half-Heusler HfIrSb | LDA | calculated band gap 1.2 eV
CoLaRh (Imma) | PBEsol (remark: not the ground state) | atomic volume 17 Å³/atom
BaSb2O6 (C2/m) | HISS (remark: doubtful) | orientationally averaged effective hole mass (harmonic average) 2.702 m_0
AsIn$_{3}$NSb (P3m1), uniaxially strained by -1% along [1$\bar{1}$00] | HSE12 | electronic DOS in a window of about ±0.2 eV centered on the Fermi energy 0.119 states/eV per atom
Na2HgSnS3Te (Cm) | r2SCAN50 | atomic volume 27 Å³/atom
CO2 (R-3m) | rVV10 | minimum optical phonon frequency ω$_{min}$ at the Γ point (imaginary modes negative) 154.1 cm^-1
BiI$_{2}$SbTe$_{2}$ (Pm) | r2SCAN+D4 | atomic volume 38 Å³/atom
S$_{3}$Sc$_{2}$ (C2/m), uniaxially strained by -2.25% along [010] | LDA | atomic volume 20 Å³/atom
AlB$_{2}$FeO$_{6}$ (R$\bar{3}$) | PBEsol+U (remark: not the ground state; doubtful) | conduction-band effective mass 6.51 m_0
Ge$_{2}$Si$_{2}$TaW (Cm) | PBEsol | bulk modulus K 193 GPa
Al$_{2}$As$_{5}$In$_{5}$P$_{2}$ (R3m) | PET-MAD-S 1.6 (machine-learned potential) | atomic volume 26 Å³/atom
S$_{4}$Se$_{2}$Zr$_{3}$ (P3m1) | HSE06 | calculated direct band gap 1.829 eV
AlBAs2 (R3m), +2% biaxial strain in the (0001) plane | PBEsol | energy relative to the unstrained structure 7.966 meV per atom | mean in-plane stress (negative in compression) 3.513 GPa
ordered Sc$_{2}$Te$_{1.75}$S$_{1.25}$ (C2), constrained to the Sc$_{8}$Se$_{7}$S$_{5}$ lattice | r2SCAN | mean nearest-neighbour (NN) spacing 2.607 Å | average Te-site bond length (4 nearest neighbors) 2.805 Å
AsCaPd (P$\bar{6}$m2) | PBEsol | phonon resistivity ρ$_{ph}$ perpendicular to c at T = 300 K 15.80 micro-ohm cm | 300 K lattice-scattering resistivity along c 62.79 micro-ohm cm | electron-phonon coupling parameter 0.523 | electronic mean free path at T = 300 K 6.590 nm
AsLaNi (P6$_{3}$/mmc) | HSE06 | atomic volume 20 Å³/atom
LaNaTe$_{2}$ (R$\bar{3}$m) | PBEsol+D3(BJ) | bulk modulus K 35 GPa
ordered Cd$_{0.8}$Mg$_{0.2}$S$_{0.8}$Se$_{0.2}$ (R3m), under biaxial strain of +1.6% in the (11$\bar{2}$0) plane | PET-OMAD-S (machine-learned potential) | atomic volume 25 Å³/atom
S$_{2}$V (R3m), -3.6% strain along the [1$\bar{1}$00] axis, no transverse cell relaxation | HSE06+D3(BJ) (remark: doubtful) | calculated band gap 0.2 eV
HfPtScZn (P4mm) | PBEsol | calculated band gap 0.0 eV
Hf$_{2}$MnV$_{3}$ (R$\bar{3}$m) | HISS | minimum optical phonon frequency ω$_{min}$ at the Γ point (imaginary modes negative) 152.6 cm^-1
CoIrPt8 (P4/m) | HSEsol | total magnetic moment per atom 0.5 μB per atom
MoMn3Ge2C2 (P3m1) | PBEsol+DMFT | highest long-lived on-site d-electron moment in the paramagnetic (PM) phase 1.609 μ_B | largest instantaneous d-shell moment m$_{inst}$ 2.405 μ_B
BiK$_{2}$O$_{6}$Ru (Fm$\bar{3}$m) | SCAN (remark: doubtful: the run may have ended in a false, metastable or unconverged electronic or spin state) | electronic DOS in a window of about ±0.2 eV centered on the Fermi energy 0.777 states/eV per atom | largest local spin magnetic moment μ$_{spin}$ 0.001 μ_B
Fe5NiGa2 (I4/mmm), -1% biaxial strain in the (100) plane | r2SCAN+rVV10 | atomic volume 12 Å³/atom
YNbO4 (F-43m) | r2SCAN+D3(BJ)-ATM | formation energy -3.1 eV atom⁻¹
P$_{4}$V (C2/c), under biaxial strain of -0.8% in the (100) plane | r2SCAN | cell parameter a 5.260 Å | cell length b 10.87 Å | length of lattice vector c 5.800 Å | D$_{calc}$ 3.733 g/cm^3 | mean nearest-neighbour (NN) spacing 2.236 Å | shortest bond length from P to its first coordination sphere 2.211 Å [observed: P4V (C2/c): a = 5.259, b = 10.997, c = 5.879 Å (structure refinement, on the paper's own axes)]
NiAs-type PtSn, under biaxial strain of +1.6% in the (11$\bar{2}$0) plane | HSE06 | electronic DOS in a window of about ±0.2 eV centered on the Fermi energy 0.306 states/eV per atom | mean magnitude of the group velocity on the Fermi surface 12.17 10⁵ m/s | energy relative to the unstrained structure 5.596 meV per atom | mean in-plane stress (negative in compression) 2.801 GPa
ordered RbLiTe$_{0.5}$Se$_{0.5}$ (Imma) | WC (remark: doubtful: it includes the strain energy of another functional's geometry) | formation energy -1.1 eV atom⁻¹
ordered Ge$_{0.5}$Si$_{5.5}$C (R3m), -2.4% strain along the [0001] axis, no transverse cell relaxation | r2SCAN+rVV10 | electronic DOS in a window of about ±0.4 eV centered on the Fermi energy 0.079 states/eV per atom | energy relative to the unstrained structure 8.559 meV per atom | uniaxial tensile stress (negative in compression) -6.686 GPa
ordered Rb$_{0.5}$Na$_{0.5}$MgSb (P4mm) | B1WC | calculated band gap 1.7 eV
MgPb$_{2}$S$_{2}$Se (I4/mmm) | WC (remark: doubtful: it includes the strain energy of another functional's geometry) | formation energy -0.8 eV atom⁻¹